DFT results

* DyPtIn (P-62m, hexagonal): r²SCAN (remark: 4f moments left out) net moment 0.00 μB per atom
* Y3PtGe2 (Pnma): r²SCAN volume 23.5 Å³ per atom
* L21 ScNi₂Al: r²SCAN net moment 0.00 μB per atom
* olivine-type Mg2SiS4 (Pnma): a hybrid's calculation of manganese's light (HSE06 ΔSCF on r2SCAN+U's structure, scaled to measurement) energy of Mn²⁺'s emission 1.785 eV
* Cs4BaI6 (R-3c): r²SCAN density 3.91 g/cm³, energy above competing phases 9 meV/atom, cohesive energy 2.98 eV/atom
* Sc₄GeN₃ (10-10) (P6₃/mmc, hexagonal): r²SCAN adsorption energy of whole H2 in r2SCAN -0.16 eV
* ScTi₂N₃ (P-3m1, trigonal): r²SCAN shear modulus 190 GPa, Young's modulus 461 GPa
* Rh₄Si₅ (P2₁/m, monoclinic): revTPSS net moment 0.00 μB per atom
* Ag2In2Te3Se (C2): r2SCAN+rVV10 volume 31.9 Å³ per atom
* Hg2GeSe4 (I-4): r2SCANh energy of formation -0.32 eV per atom
* Ta₂S (001) (Pbcm, orthorhombic): RPBE adsorption energy of H by RPBE -0.84 eV
* 2H-WSe₂: vdW-DF-cx density 9.38 g/cm³, energy above competing phases -564 meV/atom [experimental value: density 9 g/cm³ (hexagonal)]